DFT results

[r2SCAN] intermetallic BaNiIr in Imma: net magnetization = 0.1 Bohr magnetons per atom
[r2SCAN] yttrium hafnium titanium nitride Y3Hf3TiN8 in R-3m: net magnetization = 0.0 Bohr magnetons per atom
[HSE06] calcium scandium oxide Ca3Sc4O9 in C2/m: net magnetization = 0.0 Bohr magnetons per atom
[r2SCAN] Al6Na8Si6O24S in P23: net magnetization = 0.0 Bohr magnetons per atom
[HSE06+D3] HfTi6S14 in R-3: net magnetization = 0.0 Bohr magnetons per atom
[r2SCAN] radium bismuth scandium oxide Ra5BiSc2O7 in P4/mmm: net magnetization = 0.0 Bohr magnetons per atom
[r2SCAN] ZnLi2SiSe2S2 in Pmn2_1: net magnetization = 0.0 Bohr magnetons per atom
[r2SCANh] Sr3Bi2Al2O3 in R32: net magnetization = 0.0 Bohr magnetons per atom
[r2SCAN] intermetallic FeCo3Ga4 in P4/mmm: net magnetization = 0.0 Bohr magnetons per atom
[r2SCAN+rVV10] thorium aluminum carbide ThAl4C4 in I4/m: net magnetization = 0.0 Bohr magnetons per atom
[r2SCAN] zirconium tantalum nitride ZrTa3N6 in P1: net magnetization = 0.0 Bohr magnetons per atom
[r2SCAN] quaternary Heusler MnCoRhSn in F-43m: net magnetization = 1.3 Bohr magnetons per atom [measured: saturation moment per atom 1.208 μB (5 K, SQUID magnetometry)]
[r2SCAN+rVV10] Al2Li3SbTe2Br2 in I-4m2: net magnetization = 0.0 Bohr magnetons per atom
[r2SCAN] sodium lanthanum sulfide NaLaS2 in C2/m: net magnetization = 0.0 Bohr magnetons per atom
[PBEsol] nickel indium tin antimonide Ni2InSn2Sb in R-3m: net magnetization = 0.0 Bohr magnetons per atom
[r2SCAN] hafnium vanadium nitride HfV2N3 in Immm: net magnetization = 0.0 Bohr magnetons per atom
[r2SCAN+U+rVV10] ReNiAsO7 in P-3: net magnetization = 0.0 Bohr magnetons per atom
[HSE06+D3] Al3CsSb2Te2 in P4_2/mmc: net magnetization = 0.0 Bohr magnetons per atom
[r2SCAN+rVV10] gallium chromium telluride GaCr8Te16 in P-4m2: net magnetization = 0.8 Bohr magnetons per atom
[r2SCAN] sodium nickel phosphide NaNiP2 in C2/c: net magnetization = 0.0 Bohr magnetons per atom
[r2SCAN+rVV10] lithium zinc indium sulfide LiZn3InS5 in P1: net magnetization = 0.0 Bohr magnetons per atom
[r2SCAN] CeHfO2N in Pna21: net magnetization = 0.0 Bohr magnetons per atom
[r2SCAN] scandium zinc sulfide Sc2ZnS in Cmcm: net magnetization = 0.0 Bohr magnetons per atom
[r2SCAN] BeMn11MgCa5P12 in P1: net magnetization = 0.0 Bohr magnetons per atom